When a sheet of NbSe2 (space group P63/mmc) (4 layers) is calculated with DFT-LDA, the density of states within about 0.2 eV of the Fermi energy is 0.908 states/eV per atom.
When the (001) surface of rock-salt PbTe (space group Fm-3m) (9.7 Å film) is calculated with DFT-LDA, the E_vac − E_CBM is 4.1 eV. In the lab, PbTe (Fm-3m) shows an electron affinity of 4.6 eV.
When a Ti-for-Mg substitution (Ti(Mg)) in C15 MgZn2 (1 in 8) is calculated with SCAN (remark: doubtful: it includes the strain energy of another functional's geometry), the ΔE_sub is -0.2 eV.
We ran r2SCAN meta-GGA on rutile MgF2 and found that its heat of formation is -3.9 eV/atom. Experiment gives it a formation enthalpy of -263.8 kcal/mol (298 K).
When the (001) surface of Na5Cl3Br2 (space group C2/m) (12.8 Å film) is calculated with PBE+D3, the E_vac − E_CBM is 2.0 eV.
When Sn2SiGe3N8 (space group Pm) is calculated with PET-MAD-S 1.6 (machine-learned potential), the atomic volume is 13 Å^3/atom.
When a neutral W-on-Se antisite (next to 3 W) in WMoSe4 (space group P-6m2) (24-atom cell) is calculated with rev-vdW-DF2, the average outward displacement of the defect's nearest neighbors is -0.159 Å and the maximum host-atom displacement Δr_max is 0.159 Å.
We ran GGA-PBE on rutile-type IrO2 and found that its atomic volume is 11 Å^3/atom. Experimentally, it has a volume of 10.68 Å³/atom (diffraction).
When vacancy-ordered double perovskite Rb2SnBr6 (space group Fm-3m) is calculated with PET-OMAD-S (machine-learned potential), the atomic volume is 33 Å^3/atom.
We ran GGA-PBE on the (0001) surface of α-Ti (space group P63/mmc) (13.7 Å film) and found that its work function Φ is 4.4 eV. Measurements on the (0001) surface of Ti (P63/mmc) find a work function of 4.45 eV (hcp, (0001) face).
We ran GGA-PBE on a F-for-O substitution (F(O)) (6-fold site) in NaTi2O3 (space group P-3m1) (8.33% F) and found that its lattice parameter a is 3.085 Å, its lattice constant c is 7.848 Å, its average bond length at the dopant site (6 nearest neighbors) is 2.321 Å and its volumetric strain based on volume per atom is 2.348 %.
When Si8Ge7C (space group F-43m) is calculated with MACE-MPA-0 (machine-learned potential), the atomic volume is 20 Å^3/atom.